DFT results

## H3 K1 Mn1 [Pm-3m, #221], NM calculation
DFT (r2SCAN) results
remark: doubtful
density of states within about 0.4 eV of the Fermi level: 0.900 states/eV per atom

## ordered K0.5Na0.5Pt2Se1.5S1.5 [Cm, #8], ε_biax = +0.8% in the (001) plane
HSE06@PBE results
theoretical band gap: 1.68 eV

## O6 Re1 Sr2 Ti1 [Fm-3m, #225]
WC results
magnetic moment: 0.00 μB/atom

## Hf2 N3 Nb1 [I4/mmm, #139]
DFT (r2SCAN) results
theoretical band gap: 0.00 eV

## H2Mg2SiO5 [Imm2]
DFT (r2SCAN) results
theoretical band gap: 5.05 eV

## ordered Hf0.25Ti0.75O2 [C222, #21]
PBEsol+U results
remark: doubtful
hole mass (harmonic mean over directions): 2.546 m_e

## Mn1 O3 V1 [R-3, #148], under an applied pressure of 3 GPa
DFT-PBE results
magnetic moment: 0.80 μB/atom

## Zn2GeHfO6 [R3]
DFT-PBEsol results
remark: doubtful
hole mass (harmonic mean over directions): 1.338 m_e

## Ir2Pd [I4/mmm], -1.5% uniaxial strain along [001]
DFT-PBE results
mean transverse strain: 0.489 %

## Ag1 Mg1 [R-3m, #166], ε_biax = -1.5% in the (0001) plane
SevenNet-l3i5 (machine-learned potential) results
energy relative to the unstrained cell: 2.152 meV/atom
mean in-plane stress, positive in tension: -1.251 GPa

## TaO [Pm-3m]
DFT-PBEsol results
bulk modulus: 284 GPa

## SnZr2CGe2 [I-4m2]
LAK results
remark: doubtful
density of states within about 0.2 eV of the Fermi level: 0.378 states/eV per atom

## Co2 Pd1 [Cmcm, #63], moments aligned ferromagnetically
DFT-PBE results
formation energy: 0.07 eV/atom

## B2 ScAg [Pm-3m, #221]
DFT-PBE results
formation energy: -0.28 eV/atom
measured: formation enthalpy = -52.5 kJ/mol

## IrAl2 [P4/mmm], +1.5% uniaxial strain along [110], other dimensions held
DFT-PBEsol results
lowest optical phonon at the zone centre (negative if imaginary): 186.0 cm⁻¹

## Al1 Rh1 Ti2 [P4/mmm, #123]
DFT-PBEsol results
theoretical band gap: 0.00 eV